Simulation summary

When unstrained InBr (Cmcm) is measured, the smallest direct gap is 2.33 eV (2 K, polarised reflection). When indium monobromide (Cmcm) (on the lattice of InI) is calculated with DFT-PBEsol, the calculated lowest direct bandgap is 1.403 eV.
When Hf4Pt3NiGe4 (R3m) is calculated with DFT-HSE06, the calculated lowest direct bandgap is 1.794 eV.